Zn5Ga (space group Cmmm)
functional: r2SCAN meta-GGA
computed band gap: 0.0 eV

Ba2B3S6Br (space group P-6)
functional: HSE06 hybrid DFT
computed band gap: 3.4 eV

elpasolite BiKCs2F6
functional: HSE06 hybrid DFT
computed band gap: 6.3 eV

Tm<sub>2</sub>NiPd<sub>3</sub>Sn<sub>2</sub> (space group Pn-3m, no. 224)
functional: r2SCAN meta-GGA
remark: 4f levels left out
computed band gap: 0.0 eV

K<sub>3</sub>Ag<sub>3</sub>Sb<sub>2</sub> (space group R-3m, no. 166)
functional: r2SCAN meta-GGA
computed band gap: 1.5 eV

NaY<sub>3</sub>SiS<sub>7</sub> (space group P6<sub>3</sub>, no. 173)
functional: r2SCAN meta-GGA
computed band gap: 2.6 eV

Ba<sub>2</sub>CuO<sub>2</sub>F (space group R-3m, no. 166)
functional: HSE06 hybrid DFT
computed band gap: 3.9 eV

ScOsP (space group P-62m)
functional: r2SCAN meta-GGA
computed band gap: 0.0 eV

Na3AgO (space group Pm-3m)
functional: r2SCAN meta-GGA
computed band gap: 0.6 eV

CsNbWO6 (space group Cc)
functional: HSE06 hybrid DFT
computed band gap: 4.6 eV
expt.: CsNbWO6 (alloy, Fd-3m): band gap = 3.5 eV (diffuse reflectance)

SrCaSi (space group Pnma)
functional: HSE06 hybrid DFT
computed band gap: 0.9 eV

NiHgIn<sub>4</sub> (space group Cmmm, no. 65), NM calculation
functional: r2SCAN meta-GGA
computed band gap: 0.0 eV